Calculated properties

Compound & Space group & Method & Average volume per atom [Å³ per atom] & measured \\
\hline
LaAc3Ni2Pd2 & Pmm2 & PBEsol & 25.0 & - \\
Li$_2$NiH$_4$ & I4/mmm, tetragonal & r²SCAN & 7.4 & - \\
Hf2NBr2 & P-3m1 & r2SCAN+rVV10 & 19.0 & - \\
La$_3$Cu$_3$P$_4$ & I$\bar{4}$3d, cubic & r²SCAN & 19.7 & - \\
InHCl2 & Immm & r²SCAN & 22.1 & - \\
Cs$_2$Zn$_2$AsP & P$\bar{6}$m2, hexagonal & r2SCAN+rVV10 & 28.9 & - \\
Mg$_2$Ir$_3$As & P6$_3$/mmc, hexagonal & r²SCAN & 15.9 & - \\
RaPoO$_3$ & R3c, rhombohedral & HSE06 & 18.3 & - \\
Zn$_2$Pt$_3$O$_8$ & C2/m, monoclinic & r²SCAN & 11.6 & - \\
AgAlTe$_2$ & P$\bar{4}$m2, tetragonal & r2SCAN+rVV10 & 30.3 & AgAlTe2 (I-42d): volume 29.31 Å³/atom (diffraction) \\
SbS$_2$ & C2/m, monoclinic & r2SCAN+rVV10 & 25.2 & - \\
AgHgNO$_3$ & Cm, monoclinic & r2SCAN+D4 & 14.9 & - \\